Computed values

Ti₂NbGe₂ (#127), interstitial P (Pᵢ) by r2SCAN meta-GGA => interstitial phosphorus binding energy 0.57 eV, effective volume of one added phosphorus atom 15.4 Å^3, Δμ_tot of the cell upon incorporation of a single P atom 0.00 Bohr magnetons
La₄Ti₃O₁₂ (#148) by G0W0 with the Bethe-Salpeter equation (from r²SCAN) => computed optical band gap (G0W0-BSE) 4.39 eV, lowest zero-momentum exciton energy E_X (G0W0/BSE) 4.39 eV, computed excitonic binding energy entering the optical bandgap 0.51 eV; vs experimental value: optical gap = 3.9 eV (at an unstated temperature, from a diffuse-reflectance Tauc plot, on a powder)